{"formula": "ZrSn3S8", "sg": "C2/m, no. 12", "case": "+0.5% strain applied along the [010] axis", "xc": "PBE0@PBE", "calculated minimum direct band gap [eV]": 2.174}
{"formula": "H2NbBiO6", "sg": "R-3, no. 148", "xc": "r2SCAN", "remark": "doubtful: it includes the strain energy of another functional's geometry", "E_f [eV atom⁻¹]": -1.32}
{"formula": "Zn3VN3", "sg": "P63/mmc, no. 194", "xc": "WC", "E_f [eV atom⁻¹]": -0.49}
{"formula": "ordered Hg0.25Mg0.75S", "sg": "Cm, no. 8", "xc": "PBE", "mean Mg-site bond distance (CN = 4) [Å]": 2.472}
{"formula": "MgSiO3", "sg": "C2/m, no. 12", "case": "(001) biaxial strain, ε∥ = +4.5%, ε⊥ = 0", "xc": "PBEsol", "mean nearest-neighbour (NN) spacing [Å]": 1.725, "shortest center-to-vertex distance in the Mg coordination polyhedron [Å]": 2.011, "largest Mg–ligand distance in the first coordination shell [Å]": 2.452}
{"formula": "CrB-type ThIr", "xc": "r2SCAN", "density of states within about 0.2 eV of the Fermi energy [states/eV per atom]": 0.557, "average Fermi velocity [10⁵ m/s]": 6.491, "G_Hill [GPa]": 22.38, "polycrystalline Young's modulus (Hill) [GPa]": 63.73, "Poisson's ratio (Voigt–Reuss–Hill average)": 0.424, "longitudinal acoustic velocity (polycrystalline average) [km s⁻¹]": 3.358}
{"formula": "AgBiO2", "sg": "R-3m, no. 166", "case": "(0001) biaxial strain, ε∥ = +1.5%, ε⊥ = 0", "xc": "PBE", "electron band mass [m_0]": 0.46}
{"formula": "ordered In0.5Ga0.5Se", "case": "atomically thin sheet, in-plane εxx = εyy = +2%", "xc": "HSE06@PBE", "calculated minimum direct band gap [eV]": 2.243}
{"formula": "wurtzite ZnO", "sg": "P63mc, no. 186", "case": "+1% strain applied along the [11-20] axis", "xc": "LDA", "mean atomic volume [Å³/atom]": 11.5, "observed": "unstrained ZnO (P63mc): volume = 11.90 Å³/atom (293 K, diffraction)"}
{"formula": "ordered NiGe0.5Si0.5", "sg": "Pmn21, no. 31", "case": "-1.5% isotropic strain within the (001) plane", "xc": "PBE", "largest Ge–ligand distance in the first coordination shell [Å]": 2.738, "relative change in the (001) interplanar spacing [%]": 1.815}
{"formula": "ordered Sn0.125Si0.375Ge0.5", "sg": "P-43m, no. 215", "case": "-0.75% isotropic strain within the (111) plane", "xc": "GFN1-xTB (tight binding)", "mean atomic volume [Å³/atom]": 23.8}
{"formula": "Cd5S4Te", "sg": "R3m", "xc": "PET-MAD-S 1.6 (machine-learned potential)", "remark": "without LO-TO splitting", "top zone-centre optical mode [1/cm]": 294}